* phenanthrene (C14H10), at p = 3 GPa: r2SCAN+rVV10 hole eff. mass (directional harmonic avg.) 1.627 mₑ
* VMo3S7Se [P3m1], on the lattice of NbMo3S7Se: r2SCAN meta-GGA electronic density of states near the Fermi level (within about 0.4 eV) 0.117 states/eV per atom, spin polarization near the Fermi level -36.02 %, largest atomic spin magnetic moment 0.987 μ_B
* HfZr2S6 [P-3m1]: DFT (PBEsol) ΔH_f -1.39 eV atom⁻¹
* Co2NiSn [P4/mmm]: DFT (PBEsol) magnetic moment per atom 0.53 Bohr magnetons per atom
* Rb3Nb2S11 [C2/c]: PET-OMAD-S (machine-learned potential) lowest q = 0 optical phonon frequency ν_opt (minus sign if imaginary) 22.31 cm-1
* MgZn3S4 [P-43m]: HSE06 hybrid DFT theoretical E_gap 3.51 eV; vs experimental value: Zn0.75Mg0.25S (alloy, P63mc): band gap = 3.95 eV (film, 300 K, optical transmission)
* SrTaNO2 [Pmc2_1], -2% strain applied along the [010] axis: r2SCAN meta-GGA average electron effective mass 0.62 mₑ
* MgTaOs2 [P4/mmm]: DFT (PBEsol) ρ 15.89 g/cc, average nearest-neighbour interatomic distance 2.700 Å, a 3.140 Å, c lattice constant 6.207 Å, Os-site bond length averaged over the 14 nearest neighbours 2.888 Å
* LiTiHf2O6 [I4/m]: r2SCAN meta-GGA ρ 8.447 g/cc, average nearest-neighbour interatomic distance 1.926 Å, a 5.243 Å, c lattice constant 7.263 Å, Hf-site bond length averaged over the 4 nearest neighbours 2.161 Å
* Ti4CoAl3 [Cm], biaxially strained by +0.5% in the (001) plane: HSE06 hybrid DFT electronic density of states near the Fermi level (within about 0.2 eV) 0.522 states/eV per atom, strain energy E_s 0.453 meV per atom, average in-plane stress (tensile positive) 0.941 GPa
* KLaHfTiO6 [F-43m]: HSE06 hybrid DFT theoretical E_g^dir 3.924 eV
* AlBrI2 [P-1], at 8 GPa: SCAN0 theoretical E_g^dir 2.748 eV